Calculated properties

According to PBEsol, magnesia (MgO) in P3m1, #156 has a lowest optical phonon at the zone centre (negative if imaginary) of 84.03 cm⁻¹.

At the LDA level, BaCdOSe in P6$_3$mc, #186 (under biaxial strain of +0.75% in the (0001) plane) shows a volume of 23.8 Å³ per atom.

According to PBEsol, CrB-type zirconium monosilicide (uniaxially strained by +2.4% along [010], zero transverse strain) has a lowest optical phonon at the zone centre (negative if imaginary) of 155.2 cm⁻¹.

At the PBEsol+D3(BJ) level, Mg5Se3Te2 in Imm2 shows an energy of formation of -1.02 eV per atom.

At the rVV10 level, hafnium triselenide (HfSe$_3$) in P2$_1$/m, #11 (under biaxial strain of -0.5% in the (001) plane) shows a lowest optical phonon at the zone centre (negative if imaginary) of 42.25 cm⁻¹.

At the PET-OMat-S (machine-learned potential) level, B$_7$N$_6$P in R3m, #160 shows a lowest optical phonon at the zone centre (negative if imaginary) of 173.3 cm⁻¹.

At the HSE06 level, half-Heusler TaFeSb in F$\bar{4}$3m, #216 shows a theoretical band gap of 1.60 eV. Experiment gives TaFeSb (F-43m) a band gap of 0.53 eV (room-temperature FTIR reflectance).

According to r²SCAN, As$_3$AlN$_3$P in P3m1, #156 (remark: without LO-TO splitting) has a top optical phonon of 644 cm⁻¹.

At the PET-OMAD-S (machine-learned potential) level, HfZrZn$_2$ in P4/mmm, #123 shows an energy of formation of -0.27 eV per atom.

According to PBEsol+D3(BJ), KNaH4N2 in Pm has a mean electronic relative permittivity of 2.766 and a long-wavelength refractive index (mean over directions) of 1.663.

At the MS-PBEl level, CaGa$_2$TiO$_6$ in R3, #146 shows an energy of formation of -2.37 eV per atom.

According to PBEsol, Sc$_3$PdGa$_5$ in P$\bar{6}$2m, #189 (remark: without LO-TO splitting) has a top optical phonon of 249 cm⁻¹.

According to r²SCAN, Ba$_2$LaNbO$_6$ in R$\bar{3}$, #148 has a lowest optical phonon at the zone centre (negative if imaginary) of 31.33 cm⁻¹.

According to PBEsol, ZnHg3Te4 in R3m has a volume of 32.8 Å³ per atom.

According to LDA, Mg$_2$La$_3$In in Cmmm, #65 has a density of states within about 0.2 eV of the Fermi level of 1.143 states/eV per atom.

According to PET-OMat-S (machine-learned potential), Ca6AgAuGa4 in I4/mmm has a lowest optical phonon at the zone centre (negative if imaginary) of 36.56 cm⁻¹.

At the rVV10 level, PtTiTe3S in P3m1 shows an energy of formation of -0.63 eV per atom.

At the SCAN level, BaSbO3 in C2/m shows a theoretical smallest direct gap of 2.078 eV. Experiment gives BaSbO3 (breathing-distorted cubic perovskite, Fm-3m) a smallest direct gap of 2.54 eV (powder, 300 K, diffuse reflectance spectroscopy).

According to vdW-DF, GeTiO4 in Cmmm has a lowest optical phonon at the zone centre (negative if imaginary) of 50.25 cm⁻¹.

According to PBEsol, NaTlS in P3m1, #156 has an elastic Debye temperature of 135.3 K.

According to r²SCAN, BaPbSe$_2$ in P4/mmm, #123 has a mean electron mass of 0.18 electron masses.

At the r²SCAN level, rutile TaO2 in P42/mnm shows a density of states within about 0.2 eV of the Fermi level of 0.374 states/eV per atom.

According to ωB97X, La2Tl2SSe3 in P3m1 has a theoretical smallest direct gap of 7.160 eV.

According to r²SCAN, GeSi$_5$ in Imm2, #44 has a lowest optical phonon at the zone centre (negative if imaginary) of 127.4 cm⁻¹, a mean lattice thermal conductivity at 300 K of 63.98 W/(m K) and a mean lattice thermal conductivity at 300 K with a single isotope of each element of 70.89 W/(m K).

At the PBEsol level, ZnGeAs2 in Pna21 shows a theoretical band gap of 0.23 eV. In experiments on ZnGeAs2 (chalcopyrite, I-42d), the band gap is 1.15 eV (300 K).

According to PBEsol, Ru$_5$Pt in P$\bar{6}$m2, #187 has a lowest optical phonon at the zone centre (negative if imaginary) of 72.48 cm⁻¹, a resistivity from phonons at 300 K (in the basal plane) of 8.725 μΩ cm, a resistivity from phonons at 300 K (along c) of 14.37 μΩ cm, an electron-phonon coupling constant λ of 0.444 and an electrons' mean free path at 300 K of 6.197 nm.

According to SCAN, Ti$_4$PdInC$_2$ in P$\bar{6}$m2, #187 has an energy of formation of -0.81 eV per atom.

According to HSE06, Tl$_2$CaGeS$_4$ in I$\bar{4}$2m, #121 has a theoretical band gap of 1.70 eV.

According to LDA (VWN), rock-salt SrO in Fm-3m (at 12 GPa) has a theoretical band gap of 3.04 eV. As measured, SrO (Fm-3m) at ambient pressure has a band gap of 5.77 eV.

According to HSE06, Ta2ZrCN2 in Pm has a theoretical band gap of 0.00 eV.

At the MACE-MPA-0 (machine-learned potential) level, Sc2O3 in P63/mmc shows a lowest optical phonon at the zone centre (negative if imaginary) of 97.48 cm⁻¹.

At the r²SCAN level, V$_7$Cr in I4/mmm, #139 (under biaxial strain of +3% in the (001) plane) shows a density of states within about 0.2 eV of the Fermi level of 1.580 states/eV per atom, an energy relative to the unstrained cell of 19.03 meV/atom and a mean in-plane stress, positive in tension of 6.925 GPa.